KBaB5O9 (P21/c): theory against experiment

### Volume
| source | value | notes |
|---|---|---|
| optB86b-vdW | 12.29 Å³/atom | calculated |
| DFT-PBEsol | 12.42 Å³/atom | calculated |
| vdW-DF2 | 12.95 Å³/atom | calculated |
| rev-vdW-DF2 | 12.36 Å³/atom | calculated |
| DFT-HSE06 | 12.66 Å³/atom | calculated |
| PBE0 | 12.67 Å³/atom | calculated |
| r2SCAN0 | 12.33 Å³/atom | calculated |
| HSEsol | 12.26 Å³/atom | calculated |
| MS2 | 12.49 Å³/atom | calculated |
| DFT (LDA) | 11.76 Å³/atom | calculated |
| r2SCAN+rVV10 | 12.13 Å³/atom | calculated |
| PBE+D3 | 12.48 Å³/atom | calculated |
| DFT-r2SCAN | 12.46 Å³/atom | calculated |
| DFT-PBE | 12.98 Å³/atom | calculated |
| lab | 12.29 Å³/atom | 296 K, diffraction |